Simulation summary

Formula, Symmetry, Case, Functional, Calculated band gap [eV], experiment
V2O5, Cm, -, DFT-HSE06, 1.21, "V2O5 (orthorhombic alpha-V2O5, Pmmn): optical gap = 2.47 eV (powder, UV-Vis absorption)"
trigonal TcCo2Ru, P3m1, -, DFT-r2SCAN, 0.00, -
monoclinic Fe12O15(OH)6·H2O, C2, -, r2SCAN+U+rVV10, 2.39, -
Zr7O8N4, P1, -, DFT-HSE06, 4.14, -
orthorhombic W2MnCoB2, Pmn2_1, -, DFT-r2SCAN, 0.00, -
orthorhombic RhHfO2(BO3), Pna2_1, -, DFT-r2SCAN, 1.95, -
monoclinic BaCaPtAs2, C2/m, nonmagnetic calculation, DFT-r2SCAN, 0.00, -
trigonal Cs5ZrTiF13, P3m1, start: r²SCAN, GW (G₀W₀@r2SCAN), 7.42, -